Computed values

Calculations on the (110) surface of RuFeIrSi (F-43m) (8.3 Å film) with DFT-HSE06 yield an E_vac − EF of 4.8 eV.

With DFT-r2SCAN, we obtain for La substituting for Sr in SrMg2Pd (Cmcm) (1 in 8) (remark: doubtful: the k-mesh, or the interpolation on it, may be too coarse) a length of lattice vector a of 4.363 Å, a lattice constant b of 11.16 Å and a lattice parameter c of 8.237 Å.

With DFT-HSE06, we obtain for Tc_Ru in FeSi-type RuSi (sublattice concentration 1/16) a calculated largest gap near EF of 0.645 eV and a calculated gap between the highest occupied and lowest unoccupied levels of 0.000 eV. Experimentally, undoped RuSi (P213) has a band gap of 0.26 eV (electrical transport).

With r²SCAN+D3(BJ), we obtain for a 2D sheet of Ga2In2Se3Te (#6) (1-layer-thick film) (remark: doubtful) a CBM depth below vacuum of 4.3 eV.

With rVV10, we obtain for neutral H_i in Al2Se3 (#156) (Se-rich limit, 45-atom supercell) a ΔEf of 1.3 eV.

With DFT-HSE06, we obtain for a slab cut parallel to the (10-11) plane of Ag4Au (~10 Å thick ({733} of the parent cubic lattice), outermost Ag replaced by Cu) a near-Fermi-level density of states (DOS, window half-width ≈ 0.2 eV) of 0.254 states/eV per atom.

Calculations on In2AlGa3Zn2 (#12) with MACE-MPA-0 (machine-learned potential) (remark: doubtful: the cell and its end members may not have kept one structure) yield a formation energy referenced to the Immm phases of Zn2Ga3Al3 and Zn2Ga3In3 of 35.59 meV per atom.

Calculations on a (010) slab of SnSrS2 (#11) (10.4 Å thick film) with DFT-PBEsol yield a specific surface energy of 0.7 J/m^2.

With DFT-r2SCAN, we obtain for Si substituting for Sn (site 1 of 3) in Sn3Ge7C2 (Cm) (1 in 9) a near-Fermi-level density of states (DOS, window half-width ≈ 0.4 eV) of 0.130 states/eV per atom.

With rMS-RPBEl, we obtain for Mn8WMoV6 (#69) a near-Fermi-level density of states (DOS, window half-width ≈ 0.4 eV) of 0.620 states/eV per atom.

Calculations on Co3Pt4Cu (P4/mmm) with DFT-PBEsol yield a net spin moment of 0.9 μB per atom.

With DFT-r2SCAN, we obtain for neutral V_In (site 6 of 6) in SnGa2In9 (#47) (supercell size: 24 atoms) a near-Fermi-level density of states (DOS, window half-width ≈ 0.4 eV) of 0.438 states/eV per atom.